Simulation summary

Q: What does HISS give for the (010) surface of HgAg2GeS3Te [Cm] (4.0 Å film)?
A: The IP is 6.5 eV.

Task: estimate the HISS result for a (001) film of AuBiTe (about 10 Å thick (on the ordered crystal's own axes), with In for the outermost Bi).
Answer: electron affinity 4.7 eV

Task: estimate the rVV10 result for a Sb_Se center in 1T-vanadium(IV) selenide (1 in 18).
Answer: substitutional energy 1.1 eV

Q: What does r²SCAN give for a slab cut parallel to the (010) plane of Pd3La3Ge (about 9 Å thick (on the ordered crystal's own axes))?
A: The vacuum work function is 3.2 eV.

Q: What does DD-r²SCANH give for a neutral Si vacancy in Mg2TiSiN4 [Pmn21] (32-atom cell)?
A: The calculated widest gap in the density of states around EF is 1.609 eV, the calculated HOMO-LUMO gap is 1.530 eV, the M_tot per cell is 4 μB and the highest spin moment of any atom is 0.679 μB.

Task: estimate the GGA-PBEsol result for a sheet of IrNi3Se8 [P-3m1] (3 layers).
Answer: DOS near EF (about ±0.2 eV) 0.410 states/eV per atom

Task: estimate the HSE result for the (11-20) surface of Sc2InSe [R-3m] (5.4 Å film).
Answer: DOS near EF (about ±0.2 eV) 0.551 states/eV per atom

Task: estimate the HSE result for wurtzite indium monoarsenide [P6_3mc].
Answer: calculated widest gap in the density of states around EF 0.408 eV and calculated HOMO-LUMO gap 0.408 eV
Experimentally, InAs (wurtzite, P63mc) has a band gap of 0.44 eV (nanostructure, 300 K, polarized photocurrent spectroscopy).

Q: What does BEEF-vdW give for a Li_Pb center (site 2 of 5) in Sn2Pb5Se2Te5 [Cm] (1 in 15) (remark: doubtful: it includes the strain energy of another functional's geometry)?
A: The substitutional energy is -0.3 eV.

Q: What does r²SCAN+D3(BJ) give for Mo3W2S2Se8 [Cm]?
A: The average volume per atom is 20 Å^3/atom.

Q: What does LDA give for CoGa3Zr8 [P422] (remark: doubtful: it includes the strain energy of another functional's geometry)?
A: The alloy formation enthalpy from the I4/mcm parent compounds Zr2Co and Zr2Ga is 40.22 meV atom⁻¹.

Q: What does GGA-PBEsol give for a slab cut parallel to the (0001) plane of Ga2Mg (about 10 Å thick, with Sn for the outermost Ga)?
A: The DOS near EF (about ±0.2 eV) is 0.402 states/eV per atom.

Task: estimate the optPBE-vdW result for Sn2BaO3 [Imma].
Answer: calculated VBM–CBM gap 0.9 eV

Q: What does AM05 give for Sb substituting for Sn in Rh3Sn [Pm-3m] (1 in 8)?
A: The DOS near EF (about ±0.4 eV) is 1.117 states/eV per atom.

Task: estimate the SCAN+rVV10 result for a neutral Va_In center (site 1 of 6) in In3Se2S [P3m1] (36-atom cell) (remark: doubtful: the moment doesn't fit the electron count, so bands are partly filled on this k-mesh).
Answer: M_tot per cell 0.556 μB and highest spin moment of any atom 0.061 μB

Q: What does N12-SX give for rubidium hexafluorohafnate(IV) [P-3m1]?
A: The calculated VBM–CBM gap is 9.8 eV.

Task: estimate the SOGGA result for a neutral Ga_Zn center in GaZnCa6 [I4/mmm] (32-atom cell).
Answer: DOS near EF (about ±0.4 eV) 0.849 states/eV per atom

Q: What does MS1 give for Al7Co2Fe2 [C2/m]?
A: The calculated VBM–CBM gap is 0.0 eV.

Q: What does GGA-PBEsol give for Cu8PdNi3Si4 [Immm]?
A: The calculated VBM–CBM gap is 0.0 eV.

Task: estimate the GGA-PBEsol result for a neutral Va_I center (site 1 of 3) in La6Ge3I5 [P-1] (28-atom cell, from the pure elements).
Answer: defect formation enthalpy ΔHf 3.6 eV

Task: estimate the GGA-PBEsol result for a neutral Va_Ge center (5-fold site) in ZnCu4Ca2Ge3 [P-4m2] (30-atom cell).
Answer: DOS near EF (about ±0.4 eV) 0.414 states/eV per atom

Task: estimate the vdW-DF-C09 result for the (010) surface of NiAuZn3 [P21/m] (7.3 Å film) (remark: doubtful: it includes the strain energy of another functional's geometry).
Answer: E_surf 2.1 J m-2

Q: What does LDA give for a Sb_Bi center (site 1 of 2) in Bi4SnLa8Te3 [R-3m] (1 in 8) (remark: doubtful: it includes the strain energy of another functional's geometry)?
A: The substitutional energy is -0.3 eV.

Q: What does SevenNet-l3i5 (machine-learned potential) give for PtNbGe [P-6m2]?
A: The G_VRH is 14.58 GPa, the modulus of elasticity (Hill average) is 42.60 GPa, the elastic stiffness constant C11 is 229.2 GPa, the elastic stiffness constant C12 is 222.2 GPa, the elastic stiffness constant C13 is 163.1 GPa and the elastic stiffness constant C33 is 172.8 GPa.